DFT results

KAgC2N2 (R-3m) (-2% uniaxial strain along [1-100]) was studied in DFT-PBEsol, where its V/N equals 23 Å³ per atom. In experiments on unstrained KAgC2N2 (P-31c), the volume is 23.02 Å³/atom (diffraction).

Within DFT (r2SCAN), MnSn2 (I4/mcm) is found to have a V/N of 21 Å³ per atom. Experiment gives it a volume of 20.13 Å³/atom (diffraction).

orthorhombic LaIrPd (Imma) (+4.5% equibiaxial strain in (001)) was studied in hybrid DFT (HSE06), where its V/N equals 20 Å³ per atom.

monoclinic Ge₃Se₄ (C2/m) was studied in DFT (r2SCAN), where its V/N equals 23 Å³ per atom.

orthorhombic SnW₃Se₈ (Imm2) was studied in GFN1-xTB (tight binding) (remark: doubtful: it relaxed to a cell whose proportions differ from the given one's by over 8%), where its V/N equals 19 Å³ per atom.

tetragonal MgTaAu₆ (P4/mmm) was studied in OFR2, where its V/N equals 17 Å³ per atom.

orthorhombic Cu₂CdGeS₂Te₂ (Fmm2) ([001] axis strained uniaxially by +0.75%) was studied in DFT-PBEsol, where its V/N equals 23 Å³ per atom.

Within EAM (force field), W2Pt2AlCu (P21/m) (-1% biaxial strain in the (001) plane) is found to have a V/N of 15 Å³ per atom.